Calculations on NiGa2O4 (Imma) with PBE+U yield a ΔH_f of -2.01 eV/atom. With MACE-MPA-0+D3(BJ) (machine-learned potential), we obtain for trigonal Cd2SSe (P3m1) (+0.5% uniaxial strain along [0001]) (remark: without LO-TO splitting) an ω_max(Γ) of 254 cm^-1. With BLYP, we obtain for a nanosheet of TiSSe a calculated energy gap of 0.00 eV. With HSE06@PBE, we obtain for orthorhombic InGaAlSb3 (Imm2) (+3% shear strain between [010] and [100]) a calculated energy gap of 0.80 eV. With PBEsol, we obtain for Mg2Pb (Fm-3m) (+2% uniaxial strain along [110]) an atomic volume of 26.8 Å³/atom. In experiments on unstrained Mg2Pb (Fm-3m), the volume is 26.62 Å³/atom (diffraction). Calculations on orthorhombic MgZn2Te3 (Imm2) (+3% biaxial strain in the (001) plane) with mBJ yield a hole effective mass m_h* harmonically averaged over directions of 0.389 mₑ. With r2SCAN, we obtain for orthorhombic Ga2Al3Sb5 (Imm2) a hole effective mass m_h* harmonically averaged over directions of 0.146 mₑ. With PBE, we obtain for rhombohedral KHgBr3 (R-3c) an electron effective mass of 0.37 mₑ. Calculations on Ti6TaVC4 (Cm) with r2SCAN yield a ΔH_f of -0.72 eV/atom. Calculations on tetragonal Li2PdH4 (I4/mmm) (-3% biaxial strain in the (001) plane) with r2SCAN yield a strain-induced change in total energy of 6.511 meV atom⁻¹ and a ⟨σ_∥⟩ (tension positive) of -3.224 GPa. With revPBE, we obtain for Mg5Zn3Se6Te2 (P1) (P1 order with 54% unlike pairs) a calculated energy gap of 1.58 eV. With PBEsol0, we obtain for monoclinic BaNaAgSnSe4 (C2) (at 1 GPa) a calculated minimum direct energy gap of 2.600 eV. Calculations on monoclinic ScInN2 (Cm) (-3.6% uniaxial strain along [100]) with PBEsol yield a hole effective mass m_h* harmonically averaged over directions of 0.901 mₑ, a strain-induced change in total energy of 13.69 meV atom⁻¹ and a uniaxial stress (tension positive) of -10.48 GPa. With r2SCAN, we obtain for rhombohedral Sc4In3N7 (R-3m) (R-3m order with 29% unlike pairs) (remark: doubtful: it includes the strain energy of another functional's geometry) a ΔH_f of -1.23 eV/atom. Calculations on ceria (ceric oxide) with PBEsol (remark: doubtful) yield an electron effective mass of 3.15 mₑ. Calculations on monoclinic MgCu3O4 (Cm) (at 5 GPa) with revPBE yield an atomic volume of 11.8 Å³/atom. With r2SCAN, we obtain for A-type yttrium sesquioxide (remark: doubtful: it includes the strain energy of another functional's geometry) a ΔE relative to Ia-3 of 55.55 meV atom⁻¹. With PET-MAD-S 1.6 (machine-learned potential), we obtain for tetragonal LaYPt4Ge4 (P4mm) a frequency of the lowest Γ-point optical mode (negative values denote imaginary frequencies) of 31.64 cm^-1. Calculations on tetragonal NdFeCoGe2 (I-4m2) with PBEsol yield a calculated energy gap of 0.00 eV. Calculations on hexagonal Al2SeS (P-6m2) (-2.4% biaxial strain in the (0001) plane) with PET-OMAD-S+D3(BJ) (machine-learned potential) yield a strain-induced change in total energy of 10.34 meV atom⁻¹ and a ⟨σ_∥⟩ (tension positive) of -3.317 GPa. With rVV10, we obtain for monoclinic SnCdO2 (Cm) (on the lattice of SnGeO2) an average nearest-neighbor distance of 2.230 Å and a mean bond length between the Cd site and its 2 nearest neighbours of 2.297 Å. With PET-OMAD-S (machine-learned potential), we obtain for hexagonal Pb2Bi (P63/mmc) an atomic volume of 30.4 Å³/atom. With LDA, we obtain for rhombohedral Ca2Zn3O5 (R3m) a calculated minimum direct energy gap of 1.226 eV. Calculations on B2 cobalt monoaluminide with rSCAN yield a mean density of states in a window of roughly ±0.2 eV centred on E_F of 0.410 states/eV per atom, a mean carrier speed at the Fermi energy of 3.776 10⁵ m/s, a spin polarization near E_F of 61.16 % and a highest spin magnetic moment among all atomic sites of 0.216 μ_B. Calculations on WAl3N2 (Imm2) with PBE yield a calculated energy gap of 0.00 eV. Calculations on orthorhombic Cd3MnTe4 (Pmm2) (+4.5% biaxial strain in the (001) plane, other dimensions held) with PBEsol yield a calculated energy gap of 0.62 eV. Calculations on hexagonal Zn3InPAs2 (P-6m2) with SCAN yield a mean density of states in a window of roughly ±0.2 eV centred on E_F of 0.403 states/eV per atom. With PBEsol, we obtain for monoclinic BST 50/50 (Pm) an a-axis lattice constant of 3.958 Å, a unit-cell parameter b of 3.934 Å, a c of 7.900 Å, a density of 5.625 g cm⁻³, an average nearest-neighbor distance of 2.072 Å and a ∠(a, c) of the conventional cell of 90.10 °. Calculations on trigonal Cu2ScGaO4 (P-3m1) with PBE yield an electron effective mass of 0.46 mₑ. Calculations on tetragonal Sr2PbTi3O9 (P4/mmm) (+1% biaxial strain in the (001) plane) with LDA yield a calculated minimum direct energy gap of 2.136 eV. Calculations on monoclinic Ca2WMoO8 (C2) with PET-MAD-S 1.6+D3(BJ) (machine-learned potential) (remark: without LO-TO splitting) yield an ω_max(Γ) of 885 cm^-1. With PBEsol, we obtain for rhombohedral Al2PSb (R3m) a density of 3.496 g cm⁻³, an average nearest-neighbor distance of 2.448 Å, an a-axis lattice constant of 4.101 Å, a c of 20.22 Å and a mean bond length between the Al site and its 4 nearest neighbours of 2.521 Å.